Computed values

Formula; Symmetry; Case; measured; Functional; Average volume per atom [Å³/atom]
BiTb2O2; I4/mmm, #139; -; -; GGA-PBE; 21.0
ordered Sc1.5Ga0.5YN3; R3, #146; -; -; GGA-PBE; 14.6
PtHfSi; Pnma, #62; biaxially strained by +1% in the (001) plane; unstrained PtHfSi (Pnma): volume = 15.91 Å³/atom (diffraction); GGA-PBEsol; 16.0
Ga7P4As2Sb; R3m, #160; uniaxial strain ε = -1.5% along [0001]; -; PET-OMAD-S+D3(BJ) (machine-learned potential); 21.1